Simulation summary

Q: What does r²SCAN+D3(BJ) give for monoclinic SOCl2 (P21/m, monoclinic)?
A: The lowest optical phonon at the zone centre (negative if imaginary) is 39.73 cm⁻¹.

Q: What does optB88-vdW give for tetragonal AuRbC2 (P42/mmc, tetragonal)?
A: The formation energy is 0.09 eV per atom.

Q: What does r²SCAN+SOC give for KNaBa2Br6 (R3) (+0.75% biaxial strain in the (0001) plane)?
A: The volume is 39.7 Å³ per atom.

Q: What does r²SCANh give for orthorhombic Lu3LaO6 (Pmn21, orthorhombic) (under biaxial strain of +2% in the (100) plane, other dimensions fixed)?
A: The computed band gap is 3.78 eV.

Q: What does DFT (PBEsol) give for rhombohedral CdSn4SeTe4 (R3m, rhombohedral) (lattice parameters set to Sn4GeSeTe4 values) (remark: without LO-TO splitting)?
A: The highest zone-center phonon is 137 cm⁻¹.

Q: What does mBEEF give for LaAgPdIn (R3m)?
A: The computed band gap is 0.00 eV.

Q: What does MACE-MPA-0 (machine-learned potential) give for Ta7WN8 (P-3m1)?
A: The formation energy is -0.90 eV per atom.

Task: estimate the DFT-LDA result for tetragonal ZrSb2 (P4/nmm, tetragonal).
Answer: density of states within about 0.2 eV of the Fermi level 0.413 states/eV per atom

Q: What does DFT (PBEsol) give for hexagonal RbBC (P63/mmc, hexagonal)?
A: The lowest optical phonon at the zone centre (negative if imaginary) is 66.03 cm⁻¹.

Task: estimate the r2SCAN meta-GGA result for trigonal PbLi2Se2 (P-3m1, trigonal).
Answer: volume 22.9 Å³ per atom

Task: estimate the SevenNet-l3i5 (machine-learned potential) result for tetragonal GaNaGeO4 (I-4, tetragonal).
Answer: formation energy -1.81 eV per atom

Q: What does DFT (PBEsol) give for tetragonal HgLiAgSiS4 (I-4, tetragonal)?
A: The formation energy is -0.63 eV per atom.

Q: What does r2SCAN meta-GGA give for trigonal CdCsSbCl6 (P312, trigonal)?
A: The volume is 35.8 Å³ per atom.

Experimentally, Cu (Fm-3m) has a shear modulus of 45.5 GPa (polycrystal, 293 K), a Poisson's ratio of 0.34 (polycrystal, 295 K) and a longitudinal speed of sound of 5.01 km/s (approximate). Experimentally, Cu (phase not stated) has a Young's modulus of 121 GPa (75 K, storage modulus, DMA reference material).
Q: What does DFT (PBEsol) give for 4H-Cu (P63/mmc, hexagonal)?
A: The density of states within about 0.2 eV of the Fermi level is 0.307 states/eV per atom, the shear modulus (Hill average) is 57.09 GPa, the Young's modulus (Hill average) is 153.7 GPa, the energy relative to the fcc structure is 3.00 meV/atom, the Poisson's ratio (Hill average) is 0.346 and the longitudinal speed of sound in a polycrystal is 5.103 km/s.

In the lab, unstrained Ta (Im-3m) shows a resistivity of 13.1 μΩ cm (polycrystal, 293 K, handbook value).
Q: What does r2SCAN meta-GGA give for Ta (Im-3m) (-1.5% biaxial strain in the (111) plane, other dimensions held)?
A: The phonon-limited resistivity at 300 K is 12.8 μΩ cm.

Q: What does PET-MAD-S 1.6 (machine-learned potential) give for cubic BaGeF6 (Fm-3m, cubic)?
A: The shear modulus (Hill average) is 12.50 GPa, the Young's modulus (Hill average) is 34.55 GPa, the elastic constant C11 is 112.0 GPa, the elastic constant C12 is 17.17 GPa, the elastic constant C44 is 2.74 GPa and the Poisson's ratio (Hill average) is 0.382.

Task: estimate the MACE-MPA-0 (machine-learned potential) result for TaZr3Ga2 (Fmm2).
Answer: shear modulus (Hill average) 42.77 GPa, Young's modulus (Hill average) 113.2 GPa, Poisson's ratio (Hill average) 0.323, longitudinal speed of sound in a polycrystal 4.384 km/s, transverse speed of sound in a polycrystal 2.241 km/s and elastic Debye temperature 278.6 K

Task: estimate the DFT (PBEsol) result for orthorhombic Sc2S2Te (Immm, orthorhombic) (biaxially strained by +3% in the (100) plane).
Answer: volume 25.1 Å³ per atom

Task: estimate the HSE06 hybrid DFT result for chalcopyrite SnZnN2 (P = 7.5 GPa).
Answer: lowest optical phonon at the zone centre (negative if imaginary) 145.8 cm⁻¹

Task: estimate the r2SCAN meta-GGA result for monoclinic Al4Sc3YSi4 (Cm, monoclinic).
Answer: lowest optical phonon at the zone centre (negative if imaginary) 146.4 cm⁻¹

Task: estimate the MACE-MPA-0 (machine-learned potential) result for tetragonal InPd5Ge (P4/mmm, tetragonal).
Answer: shear modulus (Hill average) 48.54 GPa, Young's modulus (Hill average) 130.2 GPa, elastic constant C11 185.5 GPa, elastic constant C12 114.1 GPa, elastic constant C13 112.0 GPa and elastic constant C33 183.7 GPa

Q: What does HSE06+D3(BJ) give for rhombohedral Sb2S2Te (R3m, rhombohedral) (remark: doubtful: it includes the strain energy of another functional's geometry)?
A: The energy relative to the R-3m structure is -67.30 meV/atom.

When CdS (F-43m) is measured, the highest zone-centre phonon is 246 cm⁻¹ (film, 4.1 nm, 100 K, in situ resonant Raman).
Q: What does DFT (PBEsol) give for wurtzite CdS (P63mc, hexagonal) (remark: without LO-TO splitting)?
A: The highest zone-center phonon is 295 cm⁻¹.

Q: What does DFT (PBEsol) give for tetragonal Al4ZnCu (I41/amd, tetragonal)?
A: The phonon-limited resistivity at 300 K is 6.9 μΩ cm.